Simulation summary

intermetallic BaCaMn2Bi4 [P4mm], +1% equibiaxial strain in (100)
functional: DFT (PBEsol)
remark: not the ground state
magnetization M: 0.97 Bohr magnetons per atom

La2MnSiO6 [P4/mmm]
functional: optB88-vdW
magnetization M: 0.33 Bohr magnetons per atom

MnTe (manganese(II) telluride) [P63/mmc]
functional: PW91
magnetization M: 0.00 Bohr magnetons per atom

intermetallic LaMnAu2 [P4/mmm]
functional: DFT (r2SCAN)
magnetization M: 1.07 Bohr magnetons per atom

fcc cobalt, +2.4% equibiaxial strain in (001)
functional: DFT (r2SCAN)
magnetization M: 1.85 Bohr magnetons per atom
observed: unstrained Co (fcc, Fm-3m): saturation moment per atom = 1.753 μB (0 K)

CdMn5Se6 [C2/m]
functional: LAK
remark: not the ground state
magnetization M: 2.08 Bohr magnetons per atom

europium manganese oxide EuMnO2 [R-3m], +2% equibiaxial strain in (0001)
functional: DFT (r2SCAN)
remark: not the ground state
magnetization M: 2.92 Bohr magnetons per atom

intermetallic NiPt [R-3m], in the NiCu lattice
functional: AM05
magnetization M: 0.35 Bohr magnetons per atom
observed: unstrained Ni0.5Pt0.5 (alloy, Fm-3m): saturation moment per atom = 0.22 μB (average moment per atom)

Zr2VRu3Si3 [Amm2], -4.5% uniaxial strain along [100]
functional: DFT (PBEsol)
remark: doubtful
magnetization M: 0.05 Bohr magnetons per atom

VSe2 (vanadium diselenide), freestanding sheet
functional: DFT (PBE)
magnetization M: 0.21 Bohr magnetons per atom

intermetallic YMnCo [Imma]
functional: DFT (PBEsol)
magnetization M: 0.82 Bohr magnetons per atom

intermetallic Fe2PtNi [Pmmm]
functional: DFT (r2SCAN)
magnetization M: 1.74 Bohr magnetons per atom

NaGdS2 (sodium gadolinium sulfide) [R-3m]
functional: DFT (r2SCAN)
magnetization M: 1.75 Bohr magnetons per atom
observed: saturation moment per atom = 1.8 μB (powder, 0.5 K, SQUID magnetometry)

barium chromium tungsten oxide Ba3Cr2WO9 [P63/mmc]
functional: PBE+U
magnetization M: 0.00 Bohr magnetons per atom

BaFe2O4 (barium monoferrite) [Cm]
functional: PBE+U
magnetization M: 0.00 Bohr magnetons per atom

LuMnFe11 [Imm2]
functional: DFT (PBE)
magnetization M: 1.51 Bohr magnetons per atom

intermetallic MnFe2Co3Ni6 [Pmm2], in the MnFe2Pt3Ni6 lattice
functional: DFT (PBE)
magnetization M: 1.48 Bohr magnetons per atom

niobium vanadium selenide NbV3Se8 [C2/m]
functional: DFT (r2SCAN)
magnetization M: 0.35 Bohr magnetons per atom

SSe2V2 [P-3m1], external pressure of 3 GPa
functional: rSCAN
magnetization M: 0.71 Bohr magnetons per atom

Na2O9Si3V [R3]
functional: PBE+U
magnetization M: 0.07 Bohr magnetons per atom

CsFeNiF5 [Imma]
functional: DFT (r2SCAN)
magnetization M: 0.25 Bohr magnetons per atom

O6SbSr2V [Pm], [100] axis strained uniaxially by +2%
functional: vdW-DF-C09
magnetization M: 0.07 Bohr magnetons per atom

manganese cobalt germanide MnCoGe [P63/mmc], -1% equibiaxial strain in (0001)
functional: DFT (PBEsol)
magnetization M: 0.93 Bohr magnetons per atom
observed: unstrained MnCoGe (Ni2In type, P63/mmc): saturation moment per atom = 0.92 μB

VO2 [Pmc21], at 3 GPa
functional: DFT (r2SCAN)
remark: not the ground state; doubtful: the cells may differ in a second way, such as a distortion that only some of them made, so their differences needn't come from the stated change
magnetization M: 0.02 Bohr magnetons per atom

S2Se2SnV [P3m1]
functional: r2SCAN+D3(BJ)
magnetization M: 0.17 Bohr magnetons per atom

intermetallic K2Fe2Co [Cmce]
functional: DFT (PBE)
magnetization M: 0.00 Bohr magnetons per atom

bismuth cobalt fluoride BiCo3F12 [Im-3m]
functional: DFT (r2SCAN)
magnetization M: 0.25 Bohr magnetons per atom

zirconium vanadium nitride Zr2VN [P63/mmc]
functional: DFT (PBEsol)
magnetization M: 0.31 Bohr magnetons per atom

Pr3AlC [Pm-3m]
functional: DFT (PBE)
magnetization M: 1.23 Bohr magnetons per atom

intermetallic EuRhIn [Pnma]
functional: PBE+U
magnetization M: 2.35 Bohr magnetons per atom
observed: net moment = 2.23 μB/atom (give or take 0.1, in a field of 5.5 T, at 4 K, from the magnetisation)

HfVPtTe6 [P3m1], +1.5% biaxial strain in the (0001) plane
functional: DFT (LDA)
magnetization M: 0.16 Bohr magnetons per atom

BCRu [P-6m2]
functional: RPBE
remark: not the ground state
magnetization M: 0.33 Bohr magnetons per atom